MoN (molybdenum mononitride) (P63/mmc), (0001) plane strained biaxially by +1% / DFT (LDA) / volume: 9.8 Å³ per atom [expt.: unstrained MoN (P63mc): volume = 10.01 Å³/atom (diffraction)]
TiSnS4 (P3m1) / DFT-HSE06 / calculated smallest direct gap: 1.365 eV